| Crystal | Space group | System | measured | Theory | Result |
|---|---|---|---|---|---|
| ZrSn2S6 | No. 164 | tantalum replacing zirconium, 1/4 substitution | - | PBE+D3(BJ) | lattice parameter along the a axis 3.629 Å; cell parameter along the c axis 17.32 Å; mean dopant–neighbour distance over the 6 closest atoms 2.487 Å; volume change per atom -1.607 % |
| AuSb2 | Pa-3 | Pd substituting for Au, 1 in 8 | - | DFT-r2SCAN | lattice parameter along the a axis 6.702 Å; mean dopant–neighbour distance over the 6 closest atoms 2.716 Å; volume change per atom -1.230 % |
| BaAlSiH | P3m1 | under +0.5% of biaxial strain in the (0001) plane (on the ordered crystal's own axes) | unstrained BaAlSiH (P3m1): a = 4.309 Å (powder) | DFT-PBE | lattice parameter along the a axis 4.350 Å; cell parameter along the c axis 5.186 Å |
| ordered In0.5Ga0.5N | No. 26 | - | - | DFT (LDA) | lattice parameter along the a axis 3.310 Å; b lattice parameter 5.795 Å; cell parameter along the c axis 5.408 Å; D_calc 6.805 g/cm³; average distance from each atom to its closest neighbor 1.982 Å; mean separation ⟨d⟩ between gallium and its 4 closest neighbors 1.946 Å |